Computed values

tetragonal Ba5In (P4/mmm) ((100) biaxial strain, ε = +1.2%) was studied in MACE-MPA-0 (machine-learned potential), where its lowest zone-center optical phonon frequency (negative if imaginary) equals 25.12 cm^-1. fct iron platinum was studied in HISS, where its lowest zone-center optical phonon frequency (negative if imaginary) equals 168.9 cm^-1. Within SG4, Sc3Ru2Al (P4/mmm) is found to have a lowest zone-center optical phonon frequency (negative if imaginary) of 112.6 cm^-1. LT-zirconium molybdate was studied in PBEsol, where its lowest zone-center optical phonon frequency (negative if imaginary) equals 28.17 cm^-1, its mean electronic dielectric constant ε_∞ equals 3.754 and its direction-averaged n(0) equals 1.937. Within r2SCAN, palmierite-type Ba3Nb2O8 ((10-10) biaxial strain, ε = -1%) is found to have a lowest zone-center optical phonon frequency (negative if imaginary) of -48.36 cm^-1, a mean electronic dielectric constant ε_∞ of 3.577 and a direction-averaged n(0) of 1.891. Within PET-OMat-S (machine-learned potential), tetragonal KSrSb (P4/nmm) is found to have a lowest zone-center optical phonon frequency (negative if imaginary) of 25.93 cm^-1. Within r2SCAN, Sr2MnPbTe4 (P2/m) is found to have a lowest zone-center optical phonon frequency (negative if imaginary) of 41.65 cm^-1. Within PET-MAD-S 1.6 (machine-learned potential), triclinic WMo2 (P-1) ((010) biaxial strain, ε = +1.5%) is found to have a lowest zone-center optical phonon frequency (negative if imaginary) of 98.65 cm^-1. 1T-tin diselenide (P-3m1) (uniaxial strain ε = +1% along [0001]) was studied in rev-vdW-DF2, where its lowest zone-center optical phonon frequency (negative if imaginary) equals 117.6 cm^-1, its mean phonon thermal conductivity κ_ph at a temperature of 300 K equals 5.012 W m⁻¹ K⁻¹, its lattice thermal conductivity perpendicular to the c axis at room temperature equals 6.968 W m⁻¹ K⁻¹, its lattice contribution to the c-axis thermal conductivity at room temperature equals 1.101 W m⁻¹ K⁻¹ and its mean κ_lat of the monoisotopic crystal at room temperature equals 5.088 W m⁻¹ K⁻¹. Measurements on unstrained SnSe2 (P-3m1) find a thermal conductivity of 6.9 W/(m K) (single crystal, in the basal plane, 300 K, laser flash) and a thermal conductivity of 0.9 W/(m K) (single crystal, along c, 300 K, laser flash). Within r2SCAN, In2GaAlSb3As (P1) is found to have a lowest zone-center optical phonon frequency (negative if imaginary) of 52.12 cm^-1. Within r2SCAN, rhombohedral Ge3Si4 (R3m) is found to have a lowest zone-center optical phonon frequency (negative if imaginary) of 48.43 cm^-1, a mean phonon thermal conductivity κ_ph at a temperature of 300 K of 47.82 W m⁻¹ K⁻¹, a lattice thermal conductivity perpendicular to the c axis at room temperature of 58.05 W m⁻¹ K⁻¹, a lattice contribution to the c-axis thermal conductivity at room temperature of 27.36 W m⁻¹ K⁻¹ and a mean κ_lat of the monoisotopic crystal at room temperature of 55.59 W m⁻¹ K⁻¹. Within rVV10, trigonal Ga8TeSe7 (P3m1) (uniaxial strain ε = +0.75% along [11-20]) is found to have a lowest zone-center optical phonon frequency (negative if imaginary) of 11.76 cm^-1. orthorhombic GaAlPSb (Pmc21) was studied in PBEsol, where its lowest zone-center optical phonon frequency (negative if imaginary) equals 49.67 cm^-1. trigonal CdHg5S4Te2 (P3m1) was studied in r2SCAN, where its lowest zone-center optical phonon frequency (negative if imaginary) equals 12.98 cm^-1. Within PBEsol, tetragonal Ti2SiSn (I-4m2) is found to have a lowest zone-center optical phonon frequency (negative if imaginary) of 133.1 cm^-1, a basal-plane resistivity due to electron-phonon scattering at room temperature of 39.64 micro-ohm cm, a c-axis resistivity due to electron-phonon scattering at room temperature of 31.75 micro-ohm cm, an electron-phonon coupling constant λ of 0.474 and a mean free path of electrons at room temperature of 3.894 nm. Within rVV10, Mo3Te5Se (R3) is found to have a lowest zone-center optical phonon frequency (negative if imaginary) of 92.01 cm^-1. trigonal CuAsS (P-3m1) ((10-10) biaxial strain, ε = -2.4%) was studied in PBEsol, where its lowest zone-center optical phonon frequency (negative if imaginary) equals 47.37 cm^-1. Within r2SCAN, orthorhombic CsRbLi2Zn2O4 (C222) is found to have a lowest zone-center optical phonon frequency (negative if imaginary) of 50.46 cm^-1, a mean electronic dielectric constant ε_∞ of 3.417 and a direction-averaged n(0) of 1.849. Within PET-OMat-S+D3(BJ) (machine-learned potential), chalcopyrite magnesium germanium arsenide (pressure: 4.5 GPa) is found to have a lowest zone-center optical phonon frequency (negative if imaginary) of 44.07 cm^-1. Within PET-OMAD-S (machine-learned potential), tetragonal Pt2AgCu (P4mm) is found to have a lowest zone-center optical phonon frequency (negative if imaginary) of 79.24 cm^-1. Within HISS, cubic platinum monogermanide (PtGe) (P213) is found to have a lowest zone-center optical phonon frequency (negative if imaginary) of 14.97 cm^-1. rhombohedral LaAuGa2 (R-3m) ((0001) biaxial strain, ε = -1.5%) was studied in HSE06, where its lowest zone-center optical phonon frequency (negative if imaginary) equals 73.02 cm^-1. TiMo7 (P4/mmm) was studied in HSE06, where its lowest zone-center optical phonon frequency (negative if imaginary) equals 155.2 cm^-1. Within HSE06, tetragonal Ta3NbW2 (P4/mmm) is found to have a lowest zone-center optical phonon frequency (negative if imaginary) of 53.73 cm^-1. Within PBEsol+D3(BJ), SiC (Cmmm) (at 3 GPa) is found to have a lowest zone-center optical phonon frequency (negative if imaginary) of 223.0 cm^-1. rhombohedral Mg3CdS4 (R-3m) was studied in r2SCAN, where its lowest zone-center optical phonon frequency (negative if imaginary) equals 82.44 cm^-1, its mean electronic dielectric constant ε_∞ equals 5.473, its direction-averaged n(0) equals 2.339 and its optical anisotropy Δn (n_e − n_o) equals -0.002. hexagonal HfPd2Si (P63/mmc) was studied in PBEsol, where its lowest zone-center optical phonon frequency (negative if imaginary) equals 92.01 cm^-1, its basal-plane resistivity due to electron-phonon scattering at room temperature equals 28.47 micro-ohm cm, its c-axis resistivity due to electron-phonon scattering at room temperature equals 99.67 micro-ohm cm, its electron-phonon coupling constant λ equals 0.633 and its mean free path of electrons at room temperature equals 5.233 nm. Within SevenNet-0 (machine-learned potential), triclinic Ag2Ga2SeSTe2 (P1) is found to have a lowest zone-center optical phonon frequency (negative if imaginary) of 29.80 cm^-1. Within PBEsol0, ZnIn2ZrN4 (I-4) is found to have a lowest zone-center optical phonon frequency (negative if imaginary) of 137.9 cm^-1. tetragonal TiHfSb (I4/mmm) (constrained to the TiTaSb lattice) was studied in PET-MAD-S 1.6 (machine-learned potential), where its lowest zone-center optical phonon frequency (negative if imaginary) equals 74.65 cm^-1. tetragonal Ti3Cu2 (I4/mmm) (pressure: 8 GPa) was studied in r2SCAN, where its lowest zone-center optical phonon frequency (negative if imaginary) equals 162.8 cm^-1. trigonal Ag2Sn3 (P-3m1) was studied in MACE-MPA-0 (machine-learned potential), where its lowest zone-center optical phonon frequency (negative if imaginary) equals 32.15 cm^-1.